r2SCAN meta-GGA run on cesium scandium molybdate (CsScMo2O8) [P-3m1, #164] finished: K0 = 30 GPa
DFT (PBE) run on Cu2NiSn [F-43m, #216] finished: K0 = 135 GPa
DFT (PBEsol) run on wurtzite ZnSe [P63mc] finished: K0 = 65 GPa; vs lab value: ZnSe (F-43m): bulk modulus = 62.5 GPa
MACE-MPA-0 (machine-learned potential) run on In2AlP2As [P3m1, #156] finished: K0 = 68 GPa
DFT (PBE) run on Pd [Fm-3m] finished: K0 = 173 GPa; vs lab value: bulk modulus = 180.8 GPa (fcc)
MACE-MPA-0 (machine-learned potential) run on TiMoAgCu2 [I4mm, #107] finished: K0 = 133 GPa
r2SCAN meta-GGA run on HfZn2 [Fd-3m, #227], keeping the HfCo2 lattice finished: K0 = 235 GPa
SevenNet-l3i5 (machine-learned potential) run on ordered CdS0.8Se0.2 [C2/m, #12] finished: K0 = 68 GPa
PET-OMat-S (machine-learned potential) run on HfGe2SiO8 [Cmm2, #35] finished: K0 = 216 GPa
SevenNet-l3i5 (machine-learned potential) run on aluminum niobate (AlNbO4) [P2_1/c, #14] finished: K0 = 252 GPa
r2SCAN+rVV10 run on iridium (Ir) finished: K0 = 390 GPa; vs lab value: bulk modulus = 383 GPa (fcc, powder, 300 K, diamond-anvil cell x-ray diffraction)
MACE-MPA-0 (machine-learned potential) run on ordered Ge0.25Si0.75O2 [C2/m, #12] finished: K0 = 261 GPa
DFT (PBE) run on ordered In0.2Al0.8P [R3m, #160] finished: K0 = 77 GPa
MACE-MPA-0 (machine-learned potential) run on B2 TiCu [Pm-3m], on the lattice of TiRu finished: K0 = 115 GPa
PET-MAD-S 1.6 (machine-learned potential) run on CsLuF4 [R-3m] finished: K0 = 59 GPa
PW91 run on zinc-blende ZnS finished: K0 = 71 GPa; vs lab value: bulk modulus = 77.1 GPa (cubic)
PET-OMAD-S (machine-learned potential) run on TaNb5N6 [Cm] finished: K0 = 297 GPa
PET-OMAD-S (machine-learned potential) run on ordered In1.5Ga1.5N2As [P3m1, #156] finished: K0 = 104 GPa
vdW-DF-cx run on calcium thioaluminate (CaAl2S4) [Fd-3m, #227] finished: K0 = 73 GPa
PET-OMat-S (machine-learned potential) run on In4Al3P3As4 [R3m, #160] finished: K0 = 60 GPa
DFT (PBEsol) run on Sc2AlN3 [P-3m1, #164] finished: K0 = 225 GPa
PET-OMat-S+D3(BJ) (machine-learned potential) run on SnPtS2Se2 [Pm, #6] finished: K0 = 52 GPa
PET-OMat-S (machine-learned potential) run on H12CrAs4Cl2I [C2/m, #12] (remark: doubtful: it relaxed to a cell whose proportions differ from the given one's by over 8%) finished: K0 = 6 GPa
MACE-MPA-0+D3(BJ) (machine-learned potential) run on SnPtS4 [P3m1] finished: K0 = 54 GPa